DFT (PBEsol) run on tetragonal ordered MgS₀.₅Te₀.₅ (space group P-4m2) finished: V/N = 27 Å3/atom
DFT-LDA run on delafossite CuInO₂, at a pressure of 1.5 GPa finished: V/N = 13 Å3/atom [expt.: CuInO2 (R-3m) at ambient pressure: volume 13.60 Å³/atom (diffraction)]
DFT (PBEsol) run on SnPb3Se4 (space group Pm-3m) finished: V/N = 28 Å3/atom
DFT-LDA run on tetragonal intermetallic TiW₃ (space group P4/mmm) finished: V/N = 15 Å3/atom
MS2 run on BaScGeH (space group P-6m2) finished: V/N = 23 Å3/atom
CHGNet 0.3.0 (machine-learned potential) run on cubic NaPF₆ (space group Fm-3m), (001)-plane biaxial strain: +3% finished: V/N = 16 Å3/atom [expt.: unstrained NaPF6 (Fm-3m): volume 13.79 Å³/atom (diffraction)]
DFT (PBEsol) run on orthorhombic intermetallic VPd₂ (space group Immm) finished: V/N = 14 Å3/atom [expt.: volume 14.18 Å³/atom (diffraction)]
DFT-LDA run on NbFeSb half-Heusler finished: V/N = 17 Å3/atom
DFT (PBEsol) run on MgHgS2 (space group P-4m2), +2% biaxial strain in the (001) plane finished: V/N = 24 Å3/atom
DFT-LDA run on orthorhombic ordered Hf₀.₂₅Ti₀.₇₅N (space group Cmmm) finished: V/N = 10 Å3/atom
DFT-LDA run on alpha-MoB₂ (space group P6/mmm), at a pressure of 5 GPa finished: V/N = 8 Å3/atom [expt.: MoB2 (P6/mmm) at ambient pressure: volume 8.14 Å³/atom (diffraction)]
PET-MAD-S 1.6 (machine-learned potential) run on diamond-cubic Ge (space group Fd-3m) finished: V/N = 23 Å3/atom [expt.: volume 22.64 Å³/atom (298 K, diffraction)]
DFT (PBE) run on HfZrC2 (space group P4/nmm) finished: V/N = 13 Å3/atom
AM05 run on chalcopyrite-type LiPN₂, uniaxial [100] strain of +2% finished: V/N = 9 Å3/atom [expt.: unstrained LiPN2 (I-42d): volume 9.31 Å³/atom (diffraction)]
DFT-LDA run on rhombohedral TlYTe₂ (thallium yttrium telluride) (space group R-3m) finished: V/N = 32 Å3/atom
DFT (r2SCAN) run on cubic BP, uniaxial [001] strain of +0.8% finished: V/N = 12 Å3/atom [expt.: unstrained BP (F-43m): volume 11.77 Å³/atom (diffraction)]